First-principles data

formula & symmetry & case & experiment & method & result \\
\hline
C14 ZrOs2 & - & - & - & PBE & ΔE_f -0.39 eV per atom \\
Bi8Te9 & No. 166 & - & volume = 34.02 Å³/atom (diffraction) & r2SCAN+rVV10 & atomic volume 35.0 Å3/atom \\
Nb3Mo3Si2 & No. 155 & - & - & r²SCAN & net magnetic moment μ 0.00 μB per atom \\
CaBiO2Cl & No. 62 & spin-unpolarized & - & r2SCAN+rVV10 & ΔE_f -2.24 eV per atom \\
Cs3AlO3 & No. 14 & - & - & r²SCAN & crystallographic density D_x 4.86 g/cm3; energy relative to competing phases -6 meV atom⁻¹; cohesive energy per atom 4.11 eV per atom \\
Bi2CdSe4 & No. 12 & - & - & r2SCAN+rVV10 & crystallographic density D_x 7.31 g/cm3; energy relative to competing phases 5 meV atom⁻¹; cohesive energy per atom 2.98 eV per atom \\
KCr3(SO4)2(OH)6 & R-3m & - & - & r2SCAN+U & atomic volume 10.0 Å3/atom \\
LiV4O8 & No. 1 & - & - & r2SCAN+U & largest local moment 1.39 Bohr magnetons; magnetization 0.47 T; min(E_non-FM) − E_FM 24 meV per magnetic atom \\
Sr(OH)2 & Cmc21 & - & - & r2SCAN+rVV10 & crystallographic density D_x 3.17 g/cm3; cohesive energy per atom 4.40 eV per atom \\
AgMnFeO4 & No. 13 & - & - & r2SCAN+U & crystallographic density D_x 5.07 g/cm3; energy relative to competing phases 37 meV atom⁻¹ \\
Li4RhOsO6 & No. 5 & - & - & r²SCAN & ΔE_f -1.69 eV per atom \\
BaAl2O(BO3)2 & No. 155 & - & - & AFQMC on cohesion (with the RPA's size correction) & cohesive energy from auxiliary-field quantum Monte Carlo 6.45 eV per atom; relative correlation contribution to the cohesive energy 26 % \\